When Li<sub>2</sub>Ge<sub>2</sub>TaNbO<sub>10</sub> (No. 11) is calculated with SevenNet-l3i5 (machine-learned potential), the bulk elastic modulus is 96 GPa.

We ran MACE-MPA-0+D3(BJ) (machine-learned potential) on ZrGe<sub>2</sub>Si<sub>3</sub>O<sub>12</sub> (No. 1) and found that its bulk elastic modulus is 36 GPa.

When Hf<sub>2</sub>ZrTiN<sub>4</sub> (No. 10) is calculated with PBEsol, the bulk elastic modulus is 278 GPa.

We ran PBE on calcium hydride (No. 136) and found that its bulk elastic modulus is 39 GPa.

We ran PBE on AuCuSnBi (P3m1) and found that its bulk elastic modulus is 73 GPa.

When In<sub>2</sub>GaAlSb<sub>4</sub> (No. 160) is calculated with PBE, the bulk elastic modulus is 41 GPa.

When BaSrNF (No. 160) is calculated with SevenNet-l3i5 (machine-learned potential), the bulk elastic modulus is 43 GPa.

When InGaAl2Sb4 (I-42m, no. 121) is calculated with PBEsol, the bulk elastic modulus is 51 GPa.

When MoWPt<sub>3</sub>Au<sub>3</sub> (No. 107) is calculated with EAM (force field), the bulk elastic modulus is 180 GPa.

When Ti2N2O (Cmc21) is calculated with MACE-MPA-0 (machine-learned potential), the bulk elastic modulus is 70 GPa.

We ran MACE-MPA-0+D3(BJ) (machine-learned potential) on SiGe3N4O2 (P1) and found that its bulk elastic modulus is 90 GPa.

When Hg<sub>2</sub>Al<sub>3</sub>InSe<sub>8</sub> (No. 5) is calculated with PET-OMAD-S (machine-learned potential), the bulk elastic modulus is 33 GPa.

We ran PBEsol on Ca<sub>2</sub>Y<sub>2</sub>CAs<sub>2</sub> (No. 187) and found that its bulk elastic modulus is 62 GPa.

We ran PET-OMat-S (machine-learned potential) on Si<sub>3</sub>GeC<sub>2</sub> (No. 9) and found that its bulk elastic modulus is 146 GPa.

When YSc<sub>3</sub>Cu<sub>4</sub> (No. 229) is calculated with PET-OMAD-S (machine-learned potential), the bulk elastic modulus is 85 GPa.

When In<sub>3</sub>GaAlP<sub>5</sub> (No. 160) is calculated with PBEsol, the bulk elastic modulus is 73 GPa.

When CdAlGaS<sub>4</sub> (No. 82) is calculated with PBEsol, the bulk elastic modulus is 41 GPa.

We ran PBE on Ta<sub>3</sub>MoWC<sub>5</sub> (No. 44) and found that its bulk elastic modulus is 333 GPa.

We ran MEAM (force field) on PdNi3 (Pmmn) and found that its bulk elastic modulus is 187 GPa.

We ran PBEsol on TaSiC<sub>2</sub> (No. 160) and found that its bulk elastic modulus is 209 GPa.

When SnSiGe2 (P-4m2) is calculated with r²SCAN, the bulk elastic modulus is 67 GPa.

We ran r2SCAN+D3(BJ) on LaOI (P4/nmm) and found that its bulk elastic modulus is 31 GPa.

We ran PET-OMAD-S+D3(BJ) (machine-learned potential) on In<sub>3</sub>Ga<sub>2</sub>As<sub>5</sub> (No. 44) and found that its bulk elastic modulus is 62 GPa.

When Ta<sub>3</sub>NbP<sub>4</sub> (No. 5) is calculated with PET-MAD-S 1.6 (machine-learned potential), the bulk elastic modulus is 168 GPa.

When Ga<sub>2</sub>TeSe (No. 186) is calculated with PBE+D3(BJ), the bulk elastic modulus is 29 GPa.

When Sn<sub>5</sub>Sb (No. 8) is calculated with MACE-MPA-0 (machine-learned potential), the bulk elastic modulus is 47 GPa.

When CsRbPtI<sub>6</sub> (No. 216) is calculated with r²SCAN, the bulk elastic modulus is 11 GPa.

When zinc-blende BP (F-43m) is calculated with SevenNet-l3i5 (machine-learned potential), the bulk elastic modulus is 138 GPa. In the lab, it shows a bulk modulus of 173 GPa (zinc blende, elastic measurements).

When In<sub>5</sub>As<sub>2</sub>Sb<sub>3</sub> (No. 119) is calculated with PBE, the bulk elastic modulus is 41 GPa.

We ran GFN1-xTB (tight binding) on CuAg<sub>3</sub>Br<sub>4</sub> (No. 215) and found that its bulk elastic modulus is 41 GPa.

When Rb<sub>4</sub>SrMgZn<sub>2</sub>F<sub>12</sub> (No. 139) is calculated with PET-MAD-S 1.6 (machine-learned potential), the bulk elastic modulus is 65 GPa.

When Y<sub>4</sub>As<sub>2</sub>S<sub>3</sub> (No. 187) is calculated with PBEsol, the bulk elastic modulus is 69 GPa.